Calculated properties

formula  space group  system  method  remark  result  experiment
USb2O6  P-3m1  -  MACE-MPA-0 (machine-learned potential)  -  volume 13.5 Å³ per atom  USb2O6 (C2/m): volume = 14.96 Å³/atom (diffraction)
Zr2PtNiSi2  R3m  -  PBEsol  -  elastic constant C33 273.7 GPa; elastic constant C44 75.69 GPa; Poisson's ratio (Hill average) 0.299; longitudinal speed of sound in a polycrystal 5.776 km/s; transverse speed of sound in a polycrystal 3.094 km/s; elastic Debye temperature 397.7 K  -
Mn5Al6  Immm  -  PBEsol  -  net magnetic moment 0.99 μB per atom  -
MgPtNiIn  F-43m  -  PBEsol  -  volume 15.5 Å³ per atom  -
VMo2S4Te2  P3m1  fixed WMo2S4Te2 cell  rev-vdW-DF2  -  net magnetic moment 0.07 μB per atom  -
TaSn4S8Se2  P3m1  -  r2SCAN+rVV10  -  density of states within about 0.4 eV of the Fermi level 0.166 states/eV per atom  -
Sc5Ga4  C2/m  fixed Sc5Pb4 cell  HSE06  -  density of states within about 0.2 eV of the Fermi level 0.668 states/eV per atom  -
WGaF6  F-43m  -  WC  -  formation energy -2.33 eV per atom  -
ordered In0.625Ga0.375As  C2/m  -  PBEsol  doubtful  density of states within about 0.4 eV of the Fermi level 0.489 states/eV per atom  -
Co4Pd5In  P4/mmm  -  HSE06  doubtful: the cell isn't fully relaxed  calculated band gap 0.00 eV  -
HfFe6Ir  P4/mmm  -  SevenNet-0 (machine-learned potential)  doubtful: it relaxed to a cell whose proportions differ from the given one's by over 8%; without LO-TO splitting  highest zone-center phonon frequency 238 cm⁻¹  -
LiHgPS4  I-4  -  WC  -  calculated smallest direct gap 2.386 eV  -